First-principles data

1. TiZr2Cu (P4mm), on the lattice of TiMo2Cu: PBEsol+SOC calculated band gap 0.0 eV
2. Ge5 Se1 Sn1 Te5 (#8), -1.5% strain applied along the [001] axis: DFT (r2SCAN) d_max from Sn to its first coordination shell 3.379 Å, mean lateral strain ε_lat 0.635 %
3. cubic Mn3Ga (#225): DFT (r2SCAN) DOS within ~0.2 eV of E_F 0.613 states/eV per atom, mean Fermi velocity ⟨v_F⟩ 3.879 10⁵ m/s, electron spin polarization in an energy window around E_F -9.22 %, maximum spin magnetic moment on a single atom 3.685 μ_B [measured: Mn3Ga (I4/mmm): ordered moment 2 μB (powder, for Mn, neutron diffraction)]
4. HgCl2 (R-3m): optB88-vdW bulk elastic modulus 25 GPa
5. La3Pd2 (I4/mmm): hybrid DFT (HSE06) (remark: doubtful: it relaxed to a cell whose proportions differ from the given one's by over 8%) lowest q = 0 optical phonon frequency ν_opt (minus sign if imaginary) 36.61 cm^-1
6. C1 Pd3 (#182): vdW-DF2 volume 15 Å³ per atom
7. Ge6 Pb1 Se8 (#148): DFT (r2SCAN) DOS within ~0.4 eV of E_F 0.359 states/eV per atom
8. Co2 Ge1 La2 P2 Si1 (#11), FM: DFT-LDA net magnetic moment μ 0.0 μ_B/atom